* CoFe4MnSi4 (space group Cm, No. 8): DFT (PBE) maximum magnetic moment on an individual atom 2.66 Bohr magnetons, saturation magnetic polarisation Js 0.44 T, Fermi-level spin polarization magnitude 87 %, min(E_non-FM) − EFM 1153 meV per magnetic atom
* NaMnF5 (space group C2/c): r2SCAN meta-GGA (remark: the magnetic order is undecided) total magnetic moment per atom 0.00 μB/atom
* NbCo2Pt (space group I-4m2), double counting: fixed, kelvin: 600: PBEsol+DMFT at 600 K with a fixed double counting magnetic-ion contribution to the states at the poorer edge of the DMFT gap (0 if there is no gap or a wide band sets it) 0.0 %
* Hg2Se4Sn (space group I-4, No. 82): r2SCAN+rVV10 calculated minimum direct energy gap 0.56 eV
* Fe9Ge3O16 (space group R3m, No. 160): r2SCAN meta-GGA calculated band-gap energy 0.00 eV
* CuDyGe (space group P6_3mc, No. 186): DFT (PBE) ρ_calc 8.68 g cm⁻³, decomposition energy (negative if stable) -56 meV atom⁻¹, N(EF) 0.17 per eV per atom
* As4Ba2Fe3Ni (space group P-1, No. 2): r2SCAN meta-GGA mean atomic volume 21.0 Å³/atom
* lead fluorosilicate (space group R-3m, No. 166): r2SCAN meta-GGA F2 release energy 8.33 eV per molecule, weight fraction released as F2 in the first step 10.9 %
* Bi2F5K3O2 (space group I4/mmm, No. 139): r2SCAN meta-GGA Debye sound velocity 2.26 km s⁻¹, maximum sound velocity over all directions 4.82 km s⁻¹, lowest elastic wave velocity along any direction 1.54 km s⁻¹, polycrystalline acoustic impedance 21.6 MRayl, minimum lattice thermal conductivity at room temperature (Cahill model) 0.65 W m-1 K-1
* CuNaS3Zr (space group Cmcm, No. 63): HSE06 hybrid DFT calculated band-gap energy 1.38 eV [observed: band gap 1.4 eV (powder, diffuse reflectance)]
* Li2B3N3Se (space group P321): r2SCAN meta-GGA total magnetic moment per atom 0.00 μB/atom
* Gd2Mg7Ru (space group P4/mmm, No. 123): r2SCAN meta-GGA (remark: the magnetic order is undecided) total magnetic moment per atom 1.42 μB/atom
* Cl3PS (space group R3m, No. 160): r2SCAN+D4 ρ_calc 1.91 g cm⁻³, decomposition energy (negative if stable) 6 meV atom⁻¹
* Lu2InH (space group I-4m2): r2SCAN meta-GGA K0 70 GPa
* TiRhAs (space group Pnma): r2SCAN meta-GGA ρ_calc 8.36 g cm⁻³, decomposition energy (negative if stable) 53 meV atom⁻¹, E_coh 5.29 eV atom⁻¹, N(EF) 0.14 per eV per atom
* RbScHfO4 (space group C2/m): HSE06 hybrid DFT formation enthalpy -3.21 eV atom⁻¹